CHGNet 0.3.0+D3(BJ) (machine-learned potential) run on monoclinic CuC₅N₃H₄S (P2₁) finished: volume = 10.5 Å³/atom; vs experimental value: volume 12.08 Å³/atom (293 K, diffraction)
rigid-ion Morse (force field) run on tetragonal SnTiSr₂O₆ (I4/m), -1.6% [001] uniaxial strain (remark: doubtful) finished: volume = 12.7 Å³/atom
DFT-r2SCAN run on Ge2Sb2Se2Te3 (Cm), +1% uniaxial strain along [100] finished: volume = 30.7 Å³/atom
DFT-PBE run on cubic OsMnVZr (F-43m) finished: volume = 14.9 Å³/atom